Computed values

Formula, Symmetry, Case, Theory, Result, experiment
rutile TiO₂, #136, P = 7.5 GPa, DFT-PBE, dilatation ΔV/V -3.333 %, -
orthorhombic Sn₄Pd, #68, -, DFT (r2SCAN), average volume per atom 24 Å3/atom, volume = 23.55 Å³/atom (diffraction)
monoclinic TiHfSiGe, #6, "-3% (001) biaxial strain, out-of-plane dimension fixed", DFT-PBEsol, N(E) within ~0.2 eV of EF 0.315 states/eV per atom; ⟨σ∥⟩ (tension positive) -12.24 GPa, -
monoclinic Nb₃Ga₃N₈, #6, -, DFT-PBE, average volume per atom 14 Å3/atom, -